DFT results

r2SCAN+U gives the CdNiFe4O8(11-20) surface (R3m) (remark: with the H2O split) an adsorption energy of H2O at a cation site of -1.77 eV and an adsorption energy difference (H2O minus NH3) at a metal or metalloid cation site of -0.23 eV.
r²SCAN predicts that the Pt8Cd(211) surface (I4/mmm) has a specific surface energy of 1.72 J/m^2.
r²SCAN gives GdNi2Cd (Pmma) a volume per atom of 17.6 Å3/atom.
r²SCAN predicts that D019 Co3Pt has a formation energy E_f of the most favorable swap defect between two different elements of 0.81 eV.
r²SCAN predicts that Ca2BiMnO6 (Cmc21) has a shear modulus G of 33 GPa and an E-modulus of 85 GPa.
r²SCAN gives SrHf15Si16 (Cm) a calculated density of 9.60 g/cm^3, a formation energy with respect to competing phases of 77 meV/atom, a crystal binding energy relative to isolated atoms of 6.13 eV per atom and a D(EF) of 0.28 per eV per atom.
r2SCAN+rVV10 gives LiSiBO4 (I-4) a shear modulus G of 77 GPa and an E-modulus of 188 GPa.
r²SCAN predicts that LiGdTe2 (R-3m) (remark: the magnetic order is undecided) has a maximum local magnetic moment of 7.02 μB, a magnetization of 0.69 T and a FM stabilisation energy against the most favourable competing order of -1 meV per magnetic atom.
HSE06 gives CdP2 (Pna21) a calculated band gap Eg of 2.11 eV. Experimentally, CdP2 (P43212) has a band gap of 2.06 eV (single crystal, 300 K).
HSE06 predicts that InSbSe3 (R3m) has a calculated band gap Eg of 0.70 eV. In experiments on InSbSe3 (α, orthorhombic), the band gap is 1.1 eV.
r²SCAN gives Ca3MoO6 (R-3) a calculated density of 3.76 g/cm^3, a formation energy with respect to competing phases of -1 meV/atom and a crystal binding energy relative to isolated atoms of 5.83 eV per atom.
r²SCAN predicts that the perovskite DyGaO3(121) surface has a specific surface energy of 1.46 J/m^2.
r²SCAN predicts that a neutral Ba vacancy in Ba3Ag4Bi4 (Immm) (Ba-rich) has a formation enthalpy of 3.13 eV.
r2SCANh predicts that Pb24Ti7GeO40 (P1) has a magnetic moment per atom of 0.00 Bohr magnetons per atom.
HSE06 gives LaY3Sc4O12 (Pm) a volume per atom of 12.5 Å3/atom.
BEEF-vdW, on RPBE's structures gives the Ti2In2N(0001) surface (R-3m) a BEEF-vdW oxygen adsorption energy E_ads of 0.13 eV.